{"formula": "(11-20)-oriented AuIn4Sb surface", "sg": "R-3m", "case": "9.2 Å thin film", "xc": "HSE06 hybrid DFT", "calculated band-gap energy [eV]": 0.0}
{"formula": "(110)-oriented RhAuCu2 surface", "sg": "P4/mmm", "case": "7.8 Å thin film", "xc": "DFT (PBEsol)", "work function φ [eV]": 5.1}
{"formula": "Cu2C3S3", "sg": "P-1", "case": "point defect Ru_Cu (site 2 of 3), doped with 25% ruthenium", "xc": "OFR2", "N(E) within ~0.4 eV of EF [states/eV per atom]": 0.308}
{"formula": "Ga4SnSb2S", "sg": "Fmm2", "xc": "MACE-MPA-0+D3(BJ) (machine-learned potential)", "atomic volume [Å³/atom]": 27}
{"formula": "Li4CaBi2", "sg": "C2/m", "xc": "DD-RSH-CAM", "strong-absorption onset (α = 10 μm⁻¹) [eV]": 1.997, "R(589 nm) [%]": 42.91, "real refractive index (589 nm)": 4.691, "k at 589 nm": 0.693, "real refractive index (193 nm)": 0.770, "k at 193 nm": 1.923}
{"formula": "RhPdNiAl", "sg": "F-43m", "case": "point defect Ni_Pd (q = 0), 32 atoms/cell", "xc": "PBEsol+DMFT", "highest long-lived on-site d-electron moment in the paramagnetic (PM) phase [μB]": 0.731, "instantaneous d-shell moment (maximum over sites) [μB]": 1.146}
{"formula": "TlTaF6", "sg": "R-3", "case": "point defect Cd_Tl, 1/4 substitution", "xc": "RS-DDH", "remark": "doubtful", "calculated maximum gap around the Fermi energy [eV]": 3.555}
{"formula": "Ti6N2O", "sg": "P-31m", "xc": "r2SCAN+rVV10", "N(E) within ~0.4 eV of EF [states/eV per atom]": 0.660}
{"formula": "FeCo2Ni2", "sg": "R3m", "xc": "MEAM (force field)", "Voigt–Reuss–Hill shear modulus [GPa]": 82.94, "aggregate Young's modulus Y (VRH) [GPa]": 219.7, "elastic stiffness c11 [GPa]": 330.5, "elastic stiffness c12 [GPa]": 146.7, "elastic stiffness c13 [GPa]": 143.5, "elastic stiffness c33 [GPa]": 352.5}
{"formula": "Ga3AlB4N8", "sg": "Cm", "case": "point defect Ga_B (q = 0) (site 2 of 3), 32 atoms per supercell, pure elements as reference", "xc": "rVV10", "energy of formation [eV]": 2.0}
{"formula": "Pt2CuAl6", "sg": "Immm", "case": "neutral Pt-on-Cu antisite, 36-atom cell", "xc": "DFT-LDA", "N(E) within ~0.4 eV of EF [states/eV per atom]": 0.392}
{"formula": "(010)-oriented La6SbBi5 surface", "sg": "C2/m", "case": "20.8 Å thin film", "xc": "r2SCAN+D4", "remark": "doubtful: it includes the strain energy of another functional's geometry", "surface energy [J/m2]": 1.0}
{"formula": "cinnabar-type cadmium(II) telluride", "sg": "P3121", "xc": "r2SCAN meta-GGA", "lattice parameter a [Å]": 4.559, "c lattice constant [Å]": 10.48}
{"formula": "Mn4CrSe8", "sg": "R-3m", "xc": "PBEsol+DMFT", "highest long-lived on-site d-electron moment in the paramagnetic (PM) phase [μB]": 4.310, "instantaneous d-shell moment (maximum over sites) [μB]": 4.376}
{"formula": "Ta2NbW4", "sg": "Cm", "case": "point defect W_Ta (q = 0) (14-fold site), 28 atoms per supercell, pure elements as reference", "xc": "HSE06 hybrid DFT", "remark": "doubtful: it includes the strain energy of another functional's geometry", "energy of formation [eV]": -0.1}
{"formula": "WMo2Al", "sg": "P42/mmc", "case": "point defect Ta_W, 1/8 substitution", "xc": "HSE06 hybrid DFT", "N(E) within ~0.4 eV of EF [states/eV per atom]": 0.330}
{"formula": "AgSn2InTe4", "sg": "P2/m", "case": "point defect Sn_Te (q = 0) (next to 1 Ag, 2 In and 3 Sn), 32 atoms/cell", "xc": "rev-vdW-DF2", "N(E) within ~0.4 eV of EF [states/eV per atom]": 0.386}
{"formula": "YSc5N6", "sg": "P2/m", "xc": "optB88-vdW", "remark": "doubtful: it includes the strain energy of another functional's geometry", "heat of formation [eV/atom]": -2.2}
{"formula": "Mg3Zn5S5Te3", "sg": "P3m1", "case": "point defect Sb_S (site 5 of 5), 1/15 substitution", "xc": "r2SCAN meta-GGA", "energy of substitution [eV]": 2.5}
{"formula": "(110)-oriented MgY2Au surface", "sg": "P4/mmm", "case": "5.2 Å thin film", "xc": "mBEEF", "remark": "doubtful: it includes the strain energy of another functional's geometry", "surface energy [J/m2]": 1.0}
{"formula": "ZrTeS4", "case": "point defect Nb_Te in a sheet, 1/6 substitution", "xc": "HLE16", "electron affinity χ [eV]": 6.9}
{"formula": "(010)-oriented Cd2SeTe surface", "sg": "Pmc21", "case": "7.7 Å thin film", "xc": "vdW-DF3-opt1", "electron affinity χ [eV]": 4.5}
{"formula": "Ga5AlAs2Sb4", "sg": "Pm", "case": "point defect Hg_Al, 1/4 substitution", "xc": "mBEEF", "remark": "doubtful: it includes the strain energy of another functional's geometry", "energy of substitution [eV]": 1.3}
{"formula": "CsAuS2", "sg": "P4/mbm", "xc": "DFT (PBEsol)", "bulk modulus B [GPa]": 26}
{"formula": "YLuInSc3Pd6", "sg": "Imm2", "xc": "vdW-DF-cx", "remark": "doubtful: it includes the strain energy of another functional's geometry", "mixing enthalpy with respect to Immm YLu2Sc3Pd6 and Immm YIn2Sc3Pd6 [meV per atom]": 8.420}
{"formula": "TiFe4Zn", "sg": "F-43m", "case": "point defect Mg_Zn, 1/4 substitution", "xc": "DFT (PBEsol)", "remark": "doubtful", "N(E) within ~0.4 eV of EF [states/eV per atom]": 0.800, "spin polarization around the Fermi energy [%]": 4.04, "M_tot per cell [μB]": 21.64, "maximum site-projected spin moment [μB]": 1.591}
{"formula": "B1 zirconium(IV) carbide", "case": "point defect Nb_Zr, 1/16 substitution", "xc": "r2SCAN meta-GGA", "energy of substitution [eV]": 0.5}
{"formula": "copper metagermanate", "sg": "C2/m", "case": "sheet, 2-layer", "xc": "PBEsol+DMFT", "remark": "not the ground state", "calculated band-gap energy [eV]": 3.7, "measured": "bulk CuGeO3 (orthorhombic chain germanate, Pmma): band gap 3.5 eV (optical absorption)"}
{"formula": "FeIr4Zn", "sg": "P4/mmm", "xc": "MACE-MPA-0 (machine-learned potential)", "remark": "not the ground state", "elastic stiffness c44 [GPa]": 108.5, "Poisson's ratio (Voigt–Reuss–Hill average)": 0.295, "isotropic aggregate VP [km s⁻¹]": 4.745, "polycrystalline transverse sound velocity [km s⁻¹]": 2.557, "Debye temperature ΘD from the average sound velocity [K]": 352.0}
{"formula": "HfCrRuAl", "sg": "F-43m", "case": "point defect Ti_Cr, 1/8 substitution", "xc": "r2SCAN meta-GGA", "M_tot per cell [μB]": 22, "maximum site-projected spin moment [μB]": 3.291}
{"formula": "Ti2VSi2", "sg": "P4/mbm", "case": "(100) surface, 9.6 Å film", "xc": "DFT (PBEsol)", "magnetization M [μB/atom]": 0.2}
{"formula": "Hf4NiGe4", "sg": "C2/m", "case": "point defect W_Hf (14-fold site), 1/12 substitution", "xc": "r2SCAN meta-GGA", "N(E) within ~0.4 eV of EF [states/eV per atom]": 0.396}